compound & space group & theory & remark & E$_f$ [eV atom⁻¹] & measured \\
\hline
VWO5 & I4mm & DFT (LDA) & doubtful: it includes the strain energy of another functional's geometry & -2.43 & - \\
BaCoHfO$_4$ & I4mm & DFT-PBEsol & - & -2.43 & - \\
MnFe$_2$Ni$_9$ & Cmmm & PET-OMat-S (machine-learned potential) & - & -0.10 & - \\
LiAg$_7$O$_4$ & C2/m & DFT-PBEsol & - & -0.31 & - \\
Sc$_8$AlInN$_{10}$ & R-3m & DFT-PBE & - & -1.57 & - \\
MnNi$_6$Pt & P4/mmm & DFT-PBEsol & doubtful & -0.06 & - \\
Ba$_2$CuSe$_3$ & P-6 & DFT-PBEsol & doubtful: it includes the strain energy of another functional's geometry & -0.97 & - \\
HfMoO$_4$ & P2$_1$/c & DFT-PBEsol & - & -2.70 & - \\
PbB2GeO6 & R-3 & DFT (r2SCAN) & doubtful: it includes the strain energy of another functional's geometry & -2.15 & - \\
Zn5S2Se2Te & I-4m2 & DFT (LDA) & - & -0.71 & - \\
B$_2$NAs & Amm2 & PBE+D3(BJ) & - & 0.11 & - \\
PtSb2 & P-3m1 & DFT-PBEsol & - & -0.35 & PtSb2 (Pa-3): formation enthalpy -159.6 kJ/mol (powder, high-temperature direct synthesis calorimetry) \\